Calculated properties

- Cd₂HfZrN₄ (cadmium hafnium zirconium nitride) [No. 65]: PBEsol cell volume per atom 12.2 Å³/atom
- Cu₂SnTe₃ (copper tin telluride) [No. 44], +1% (010) biaxial strain: SevenNet-l3i5 (machine-learned potential) cell volume per atom 29.7 Å³/atom
- CdZnO₂ (cadmium zinc oxide) [No. 47], at p = 8 GPa: rVV10 cell volume per atom 11.4 Å³/atom
- Cd-Pt-Sn compound Cd₂PtSn [No. 36]: PET-OMat-S (machine-learned potential) cell volume per atom 21.6 Å³/atom
- Li₅AgS₄ (lithium silver sulfide) [No. 12]: r2SCAN cell volume per atom 19.0 Å³/atom
- C₄H₆N₆O₃ [No. 15], at p = 1 GPa: HSE06+D3 cell volume per atom 9.1 Å³/atom [lab value: C4H6N6O3 (C2/c) at ambient pressure: volume = 9.76 Å³/atom (100 K, diffraction)]
- Sr₂MgTe₃ (strontium magnesium telluride) [No. 164], P3m1 chemical order, 33% hetero-pairs: SevenNet-0 (machine-learned potential) cell volume per atom 34.0 Å³/atom
- Nb-W-Mo compound NbW₂Mo₄ [No. 12], at p = 12 GPa: PBEsol cell volume per atom 15.1 Å³/atom
- Fe8Co4SiGe3 [P-43m]: r2SCAN cell volume per atom 11.4 Å³/atom
- Ta₅Se₄ (tantalum selenide) [No. 87]: GAM cell volume per atom 18.4 Å³/atom
- FeNb₂S₆ (iron niobium sulfide) [No. 9]: r2SCAN+D3(BJ) cell volume per atom 18.4 Å³/atom
- Ba-In-Sn compound BaInSn₄ [No. 71]: r2SCAN cell volume per atom 31.0 Å³/atom
- PbZnS₂ (lead zinc sulfide) [No. 166], at p = 1.5 GPa: PBEsol cell volume per atom 19.9 Å³/atom
- BNH₂ [No. 96], at p = 0.5 GPa: r2SCAN+D3(BJ) cell volume per atom 8.7 Å³/atom [lab value: BNH2 (P43212) at ambient pressure: volume = 10.14 Å³/atom (diffraction)]
- Y-Co-Zn compound YCoZn₄ [No. 216]: rSCAN cell volume per atom 15.2 Å³/atom
- LiZnInSe₃ (lithium zinc indium selenide) [No. 8]: MACE-MPA-0+D3(BJ) (machine-learned potential) cell volume per atom 24.6 Å³/atom
- CsKIn₂O₂ (cesium potassium indium oxide) [No. 8]: r2SCAN cell volume per atom 25.9 Å³/atom
- Ta₄N₅ (tantalum nitride) [No. 87], under uniaxial strain of -1.5% in the [100] direction: CHGNet 0.3.0 (machine-learned potential) cell volume per atom 11.3 Å³/atom
- C₁₄H₁₄N₄O₆ [No. 2], under uniaxial strain of +3% in the [100] direction: r2SCAN+rVV10 cell volume per atom 8.7 Å³/atom [lab value: unstrained C14H14N4O6 (P-1): volume = 9.09 Å³/atom (100 K, diffraction)]
- BaNiO₂ (barium nickel oxide) [No. 63], +1.6% (100) biaxial strain: HSE06 cell volume per atom 16.1 Å³/atom [lab value: unstrained BaNiO2 (Cmcm): volume = 15.58 Å³/atom (diffraction)]
- Li₆PO₅Br [No. 216]: MACE-MPA-0 (machine-learned potential) cell volume per atom 11.5 Å³/atom
- BaLiBiTe3 [P21/m]: PBEsol cell volume per atom 33.5 Å³/atom
- Ti₃Sn₂N₅ (titanium tin nitride) [No. 12], -2% (010) biaxial strain: PBEsol cell volume per atom 11.5 Å³/atom
- LaY₃Ag₄O₄ (lanthanum yttrium silver oxide) [No. 107], +2% (100) biaxial strain: r2SCAN cell volume per atom 19.7 Å³/atom